compound & space group & case & functional & remark & result & observed \\
\hline
MgGa₂O₄ (magnesium gallate) & R3m, #160 & - & HSE & - & lattice constant a 5.886 Å; lattice constant c 14.37 Å; density 5.262 g/cm³; mean distance to the nearest neighbour 1.932 Å & MgGa2O4 (spinel, Fd-3m): density = 5.317 g/cm³ (single crystal, X-ray density) \\
Bi₂CN₂O₂ & P3̄m1, #164 & - & r²SCAN & - & computed band gap 2.33 eV & - \\
ScNiNS & P4/mmm & - & revTPSS & - & energy of formation -0.83 eV/atom & - \\
YP₅ (yttrium pentaphosphide) & P2₁/m, #11 & [100] axis strained uniaxially by +1% & M06-2X & - & computed band gap 2.75 eV & - \\
SnCdCu₂Te₄ & I4̄2m, #121 & - & MACE-MPA-0 (machine-learned potential) & - & volume 31.2 Å³/atom & - \\
Li₃VO₄ (lithium orthovanadate) & I4̄3m, #217 & - & DD-RSH-CAM & - & computed smallest direct gap 5.831 eV & Li3VO4 (Pmn21): optical gap = 3.87 eV (single crystal, UV-visible transmission edge) \\
PbCu₆ & R3̄m, #166 & - & AM05 & doubtful: it includes the strain energy of another functional's geometry & energy of formation 0.16 eV/atom & - \\
CuMn₄Hf₅ & P4/mmm, #123 & [110] axis strained uniaxially by +1.2% & r²SCAN & - & density of states within about 0.2 eV of the Fermi level 0.861 states/eV per atom; spin polarisation near the Fermi level -45.12 %; largest spin moment on one atom 1.441 μB & - \\
FeSmGe & P4/nmm, #129 & - & GGA-PBEsol & - & lattice constant a 4.086 Å; lattice constant c 6.703 Å; density 8.274 g/cm³; mean distance to the nearest neighbour 2.570 Å & - \\
Sc3HfAg4 & I4/mmm & I4/mmm order with 50% unlike pairs & TM & doubtful: it includes the strain energy of another functional's geometry & energy of formation -0.12 eV/atom & - \\
Ru₆TiSi₅ & Cmmm, #65 & - & HSE03 & - & density of states within about 0.4 eV of the Fermi level 0.103 states/eV per atom & - \\
Co₃Ag₇ & C2/m, #12 & - & HSE & - & net moment 0.62 μB/atom & - \\
ZnSc₂Sb₄ & P4̄m2, #115 & under biaxial strain of +1.6% in the (001) plane & r²SCAN & - & mean in-plane stress, positive in tension 1.547 GPa & - \\
Co5Al7 & Amm2 & +1.5% shear strain between [100] and [010] & HISS & - & computed band gap 0.00 eV & - \\
Tl₃AlNi₆Y₂ & C2/m, #12 & under biaxial strain of +3% in the (100) plane & vdW-DF-C09 & - & computed band gap 0.00 eV & - \\
Au3Ag4 & Immm & - & EAM (force field) & - & shear modulus (Hill average) 34.33 GPa; Young's modulus (Hill average) 94.58 GPa; Poisson's ratio (Hill average) 0.378; longitudinal speed of sound in a polycrystal 3.474 km/s; transverse speed of sound in a polycrystal 1.541 km/s; elastic Debye temperature 202.2 K & - \\